Simulation summary

Formula	Space group	System	Functional	Remark	Average volume per atom [A^3/atom]	experiment
orthorhombic InSbS3	Cmc21, no. 36	under uniaxial strain of +2.4% in the [010] direction	PET-OMat-S+D3(BJ) (machine-learned potential)	-	24	-
Hf3TaC2N2	Cmmm	-	DFT-LDA	-	11	-
hexagonal MgAg3B	P63/mmc, no. 194	-	GGA-PBEsol	-	15	-
antifluorite Mg2Si	-	under uniaxial strain of +2% in the [111] direction	WC	-	22	unstrained Mg2Si (Fm-3m): volume 21.22 Å³/atom (diffraction)
hexagonal MoNi3	P63/mmc, no. 194	-	HSEsol	-	11	MoNi3 (Pmmn): volume 11.90 Å³/atom (diffraction)
HgIn2Te2Se2	P2	-	r²SCAN	-	33	-
cubic Ba2TiSnO6	Fm-3m, no. 225	at 3 gigapascals	rigid-ion Morse (force field)	-	13	-
tetragonal LaCu2BiO2S2	P4mm, no. 99	-	r²SCAN	-	17	-
In2Al2N3P	Cm	+0.5% uniaxial strain along [001]	GGA-PBEsol	-	15	-
rocksalt SrO	Fm-3m, no. 225	under uniaxial strain of +1.5% in the [001] direction	SCAN	-	17	unstrained SrO (Fm-3m): volume 17.19 Å³/atom (298 K, diffraction)
rhombohedral InSbTe3	R3m, no. 160	-	optB88-vdW	-	33	-
cristobalite-type GeO2	P41212, no. 92	(110)-plane biaxial strain: +3%	PET-OMAD-S (machine-learned potential)	-	15	unstrained GeO2 (P42/mnm): volume 9.22 Å³/atom (diffraction)
monoclinic SrAs3	C2/m, no. 12	-	r²SCAN	-	26	-
tetragonal YCo2SiSb	I4mm, no. 107	-	SevenNet-l3i5 (machine-learned potential)	-	17	-
rhombohedral Cd2HgMnS4	R3m, no. 160	-	r²SCAN	not the ground state	25	-
rhombohedral TaSe2H	R3m, no. 160	-	r2SCAN+rVV10	-	17	-